First-principles data

| compound | space group | system | functional | remark | result | experiment |
|---|---|---|---|---|---|---|
| triclinic Hf1 S8 V2 Zr1 | P1 | - | MACE-MPA-0 (machine-learned potential) | - | bulk modulus B_0 88 GPa | - |
| tetragonal Co3 Ni1 Si8 | I4/mmm | Vac_Co[0] defect (site 1 of 2), 24-atom host supercell, chemical potentials taken from the elemental phases | rev-vdW-DF2 | doubtful: it includes the strain energy of another functional's geometry | formation energy E_f 2.64 eV | - |
| YTeF | P4/nmm | (100) surface, 8.1 Å film | PBE0@PBE | - | E_vac − E_CBM 2.81 eV | - |
| t-HfO2 | - | (100)-oriented surface, thickness t = 3.6 Å | PBEsol | - | average nearest-neighbor distance 1.974 Å; z_max − z_min of the slab's atomic positions 1.878 Å; separation of the closest pair of atoms 1.974 Å | - |
| trigonal Al1 Ga1 N2 | P3m1 | (11-20)-oriented surface, thickness t = 7.9 Å | revPBE | - | E_vac − E_CBM 3.20 eV | - |
| rhombohedral Cr1 K1 S2 | R-3m | (11-20)-oriented surface, thickness t = 5.4 Å | PBE | - | E_vac − E_CBM 2.81 eV | - |
| WMoS4 | Cm | sheet, 2 layers | PBE+D3(BJ) | - | calculated bandgap energy 1.21 eV | WMoS4 (alloy, P63/mmc): band gap = 2.2 eV (1 layer, 300 K, scanning tunnelling spectroscopy) |
| Al2O3 | R-3 | (11-20) surface, 4.8 Å film | PBE | - | average nearest-neighbor distance 1.752 Å; z_max − z_min of the slab's atomic positions 4.129 Å; separation of the closest pair of atoms 1.705 Å | - |
| monoclinic Be4 Cd1 S3 Se2 | Cm | O_i[0] defect, supercell of 30 atoms | r2SCAN | - | maximum host-atom displacement 0.380 Å | - |
| monoclinic Na2 S3 Zn2 | P21/c | (010)-oriented surface, thickness t = 7.1 Å | PBE | doubtful: it includes the strain energy of another functional's geometry | surface formation energy 0.32 J m⁻² | - |
| monoclinic Se6 Ta1 Ti2 | C2/m | 2D slab, thickness 1 layer | r2SCAN+SOC | doubtful: it includes the strain energy of another functional's geometry | formation energy from the elements -1.16 eV per atom | - |
| baddeleyite-type TiO2 | P21/c | (001) surface, 4.9 Å film | PBEsol | - | IP 7.50 eV | TiO2 (P42/mnm): ionisation energy = 7.36 eV (single crystal, (001) face, photoelectron spectroscopy) |